Calculated properties

With r2SCAN+U, we obtain for Sr2La2CoW2O12 in R-3m a volumetric elastic modulus of 130 GPa.
Calculations on Ba3BN3 in P4/mmm with DFT (r2SCAN) yield a volumetric elastic modulus of 61 GPa.
With DFT (r2SCAN), we obtain for delta-molybdenum mononitride in P63mc (remark: In frozen waves, with the same functional and other k-points, the mode nearest to the one at 33i cm⁻¹ lies at 21, so that frequency is doubtful) a volumetric elastic modulus of 344 GPa. As measured, MoN (P63mc) has a bulk modulus of 360 GPa (polycrystal, ultrasonic velocities).
With DFT (r2SCAN), we obtain for MgNi6Ge6 in P6/mmm a volumetric elastic modulus of 147 GPa.